First-principles data

DFT-HSE06 predicts that CuFeSb2Te2 [#26] (remark: not the ground state; doubtful) has a calculated energy band gap of 0.3 eV.
rev-vdW-DF2 predicts that the Zn2PdLaSi(010) surface [#44] (8.6 Å film) has an E_vac − E_F of 3.7 eV.
r²SCAN+SOC gives the point defect N_B (4-fold site) in MgB4 [#62] (1 in 32) a ΔE_sub of 1.2 eV.
optB88-vdW predicts that Al5PNAsSb2 [#8] (remark: doubtful: it includes the strain energy of another functional's geometry) has a ΔE_mix vs. Imm2 Al5P2AsSb2 and Imm2 Al5N2AsSb2 of 36.07 meV/atom.
BEEF-vdW gives NiPd5C2 [C2] (remark: doubtful: it includes the strain energy of another functional's geometry) a ΔE_mix vs. R-3c Ni3C and R-3c Pd3C of 25.42 meV/atom.
optB88-vdW predicts that a sheet of Hf3ScTe8 [#12] (1 layer) has a calculated energy band gap of 0.0 eV.
DFT-PBEsol gives the point defect Cl_O (site 4 of 8) in V2WNbO8 [#8] (1 in 24) (remark: doubtful: the cell isn't fully relaxed) a density of electronic states g(E) within roughly 0.4 eV on either side of the Fermi level of 0.454 states/eV per atom, a spin polarization ratio near the Fermi energy of 51.81 %, a total spin moment per cell of 13.96 Bohr magnetons and a largest atomic spin magnetic moment of 1.630 Bohr magnetons.
DFT-HSE06 gives the Co2Sc(10-10) surface [#194] (4.1 Å film) a magnetic moment of 1.0 μB per atom.
MACE-MPA-0 (machine-learned potential) predicts that Sn2Pd8Pt [#71] has a volume per atom of 17 Å3/atom.
r²SCAN+D3(BJ) predicts that Sb substituting for Te (site 2 of 4) in Hf3ZrSe4Te4 [P3m1] (1 in 12) has a unit-cell parameter a of 3.839 Å, a c-axis length of 26.11 Å, an average distance from the dopant site to its 3 nearest neighbors of 2.885 Å and an atomic volume change ΔΩ/Ω_0 of -0.455 %.
HSE12s predicts that AlIrSc2 [#225] has a density of electronic states g(E) within roughly 0.4 eV on either side of the Fermi level of 0.279 states/eV per atom.
DFT-PBEsol gives the GaNbZr(100) surface [#139] (9.6 Å film) a density of electronic states g(E) within roughly 0.2 eV on either side of the Fermi level of 1.036 states/eV per atom.
PET-OMAD-S (machine-learned potential) predicts that CdZn2Mg3S3Se3 [#8] has a speed of sound (shear waves, polycrystal) of 2.208 km/s and a Debye characteristic temperature from elastic data of 258.4 K.
PET-OMAD-S+D3(BJ) (machine-learned potential) gives the Hg5Se3Te2(010) surface [#44] (11.1 Å film) a surface formation energy of 0.4 J/m².
DFT-r2SCAN predicts that Pt substituting for Pd in a sheet of FePd2O6 (1 in 8) (remark: doubtful: the cells may be in different spin or electronic states, so their differences needn't come from the stated change) has a unit-cell parameter a of 5.208 Å, a thickness t measured between outermost atomic centres of 1.970 Å, an average distance from the dopant site to its 6 nearest neighbors of 1.988 Å and a ΔA_atom/A_atom of -0.059 %.
DFT-r2SCAN predicts that the InPd2Ce(10-10) surface [#194] (4.0 Å film) (remark: doubtful: it includes the strain energy of another functional's geometry) has a surface formation energy of 1.3 J/m².
HISS gives the CaO(10-10) surface [#194] (10.3 Å film) a calculated energy band gap of 4.4 eV. Experimentally, bulk CaO (Fm-3m) has a band gap of 7.0 eV.
r²SCAN+rVV10 gives a sheet of HfMo2O8 [P-3m1] (1 layer) (remark: doubtful) a directional harmonic mean hole mass ⟨1/m_h*⟩⁻¹ of 5.800 m_e.
DFT-PBEsol gives the PtMnGe(11-20) surface [#187] (10.6 Å film) an average nearest-neighbor distance ⟨d_NN⟩ of 2.538 Å, a z_max − z_min of the slab's atomic positions of 9.015 Å and a shortest interatomic contact of 2.446 Å.
MACE-MPA-0 (machine-learned potential) predicts that the point defect As_N in Sc3GeN2 [#194] (1 in 12) has a ΔE_sub of 3.0 eV.
DFT-HSE06 gives Sc6Sb5Te [C2/m] (remark: doubtful: it includes the strain energy of another functional's geometry) an E_f of -1.2 eV per atom.
DFT-r2SCAN predicts that the point defect Mn_Zn (site 1 of 2) in Zn2Cd3MgO6 [#8] (1 in 4) has a total spin moment per cell of 4.958 Bohr magnetons and a largest atomic spin magnetic moment of 4.081 Bohr magnetons.
DFT-PBEsol gives a neutral P-on-Ga antisite (site 2 of 3) in InGa5P4As2 [C222] (24-atom cell, from the pure elements) a ΔE_f of 2.4 eV.
HSE12 predicts that the (010) surface of LuH2O2Cl [P21/m] (3.5 Å film) has a calculated min. direct gap of 6.386 eV.